Computed values

At the DFT (r2SCAN) level, RuCu2Al6 in #164 shows a theoretical energy gap of 0.0 eV.
At the TASK level, Ge2InSbTe5 in #8 (ε_biax = +4.5% in the (100) plane) shows a CBM effective mass of 0.16 m_0.
According to DFT (PBE), CsLiClBr in #160 (pressurized to 1 GPa) (remark: doubtful) has a hole effective mass m_h* harmonically averaged over directions of 1.350 m_0.
At the DFT (PBE) level, HfMoS4 in P-4m2 (on the lattice of HfZrS4) shows a theoretical energy gap of 0.0 eV.
According to DFT (PBEsol), Al2AsSb in #21 (uniaxial [100] strain of -1.5%) has a cell volume per atom of 26 Å^3/atom.
At the PET-OMat-S+D3(BJ) (machine-learned potential) level, Hf3Si3N8 in #146 (remark: without LO-TO splitting) shows a maximum zone-center phonon frequency (no LO-TO splitting) of 913 1/cm.
At the DFT (r2SCAN) level, Mg4SeTe3 in #115 shows a hole effective mass m_h* harmonically averaged over directions of 0.521 m_0.
At the PBE+D3(BJ) level, W4Se5Te3 in #156 (uniaxial [1-100] strain of -1.5%, laterally clamped) (remark: doubtful) shows a CBM effective mass of 0.43 m_0.
At the PET-OMat-S (machine-learned potential) level, gray antimony (Sb) (pressurized to 1.5 GPa) shows a softest optical mode frequency at q = 0 (negative if unstable) of 106.7 1/cm.
According to DFT (PBEsol), cubic spinel cadmium indium oxide (ε_biax = +2.25% in the (110) plane) (remark: doubtful) has a hole effective mass m_h* harmonically averaged over directions of 2.209 m_0.
At the RPBE level, a two-dimensional (2D) nanosheet of Ge2PbC3 (strained +4.8% along both in-plane axes) (remark: doubtful) shows an E_vac − E_F of 4.1 eV.
According to WC, Mn2SSe in #156 (ε_biax = +1.6% in the (10-10) plane) (remark: not the ground state; doubtful) has a density of states N(E) averaged over approximately E_F ± 0.2 eV of 0.373 states/eV per atom and a spin polarisation near the Fermi level of -38.84 %.
At the SCAN level, CsCl-type ruthenium monosilicide in #221 shows a cell volume per atom of 12 Å^3/atom.
According to SevenNet-0 (machine-learned potential), SnSi3 in Cm has a heat of formation of 0.1 eV atom⁻¹.
According to PET-OMat-S (machine-learned potential), In2BAlN4 in Pm has a cell volume per atom of 12 Å^3/atom.
According to SevenNet-0 (machine-learned potential), NiAs-type chromium(II) telluride (ε_biax = -1% in the (0001) plane) has a cell volume per atom of 23 Å^3/atom. Experimentally, unstrained CrTe (P63/mmc) has a volume of 21.31 Å³/atom (diffraction).